Simulation summary

1. TaSiGe₂ (R3m): GGA-PBE (remark: doubtful: it includes the strain energy of another functional's geometry) enthalpy of formation 0.60 eV/atom
2. palladium aluminum lead chloride Pd₃AlPb₂Cl₂ (Imm2): optB88-vdW cell volume per atom 23.8 Å^3/atom
3. SnSi3O8 (P2/m), -0.8% biaxial strain in the (001) plane: MACE-MPA-0 (machine-learned potential) strain energy E_s 1.613 meV/atom, average in-plane stress (tensile positive) -3.556 GPa
4. chalcopyrite copper aluminum disulfide, uniaxially strained by +3% along [100]: GGA-PBE cell volume per atom 19.0 Å^3/atom [observed: unstrained CuAlS2 (I-42d): volume 18.57 Å³/atom (diffraction)]